Simulation summary

Compound & Space group & Theory & Result & expt. \\
\hline
monoclinic IrSiSe & #14 & HSE06 & calculated least direct gap 1.77 eV & - \\
monoclinic AuAgNa$_2$S$_2$ & #12 & r2SCANh & calculated least direct gap 3.28 eV; calculated band gap with spin-orbit coupling 2.74 eV; density 5.32 g/cm³; energy above competing phases 43 meV/atom & - \\
tetragonal VCa$_3$O$_4$ & #139 & r2SCAN+U & calculated least direct gap 2.87 eV & - \\
MgSe & P63/mmc & r2SCAN+rVV10 & calculated least direct gap 3.40 eV & MgSe (zinc blende, F-43m): band gap = 4.05 eV (300 K) \\
monoclinic AgSbS$_2$ & #8 & HSE06 & calculated least direct gap 1.71 eV; calculated band gap with spin-orbit coupling 0.80 eV; density 5.19 g/cm³; energy above competing phases 75 meV/atom & AgSbS2 (miargyrite, C2/c): density = 5.26 g/cm³; AgSbS2 (miargyrite, monoclinic, Cc): band gap = 1.72 eV (powder, diffuse reflectance spectroscopy); AgSbS2 (phase not stated): band gap = 1.73 eV \\
trigonal GaInTeO$_6$ & #149 & HSE06 & calculated least direct gap 3.61 eV; density 6.61 g/cm³; energy above competing phases 15 meV/atom & - \\
double perovskite AlSr$_2$SbO$_6$ & - & HSE06 & calculated least direct gap 4.13 eV & - \\
orthorhombic Be$_2$ZnS$_3$ & #43 & HSE06 & calculated least direct gap 4.10 eV & - \\